Calculated properties

| compound | space group | case | observed | theory | remark | result |
|---|---|---|---|---|---|---|
| chromium silicon telluride (CrSiTe₃) | No. 148 | +1.6% uniaxial strain parallel to [11̄00] | unstrained CrSiTe3 (R-3): saturation moment per atom = 0.572 μB (single crystal, 2 K, SQUID magnetometry) | r2SCAN+rVV10 | - | net spin moment 0.60 μB per atom |
| As1 Ba1 P1 Rh2 | No. 107 | - | - | PET-OMAD-S (machine-learned potential) | without LO-TO splitting | top zone-centre optical mode 332 cm⁻¹ |
| As1 Na1 Te2 | No. 160 | - | - | PBEsol+D3(BJ) | - | effective mass of electrons 0.11 m₀ |
| In5As2Sb3 | Imm2 | - | - | GAM | - | ΔE_f -0.07 eV/atom |
| C1 Ge1 Si2 | No. 115 | -0.5% uniaxial strain parallel to [100] | - | HSE06 | - | volume per atom 15.0 Å³/atom |
| As2 In5 P3 | No. 119 | - | - | PBEsol | - | θ_D from elastic constants 268.9 K |
| Ca1 Cu2 Sc1 Sn2 | No. 164 | - | - | PBEsol | - | bulk modulus K 66 GPa |
| Ag2 Ca1 S4 Sn1 | No. 121 | - | - | SevenNet-0+D3(BJ) (machine-learned potential) | doubtful: it relaxed to a cell whose proportions differ from the given one's by over 8%; without LO-TO splitting | top zone-centre optical mode 325 cm⁻¹ |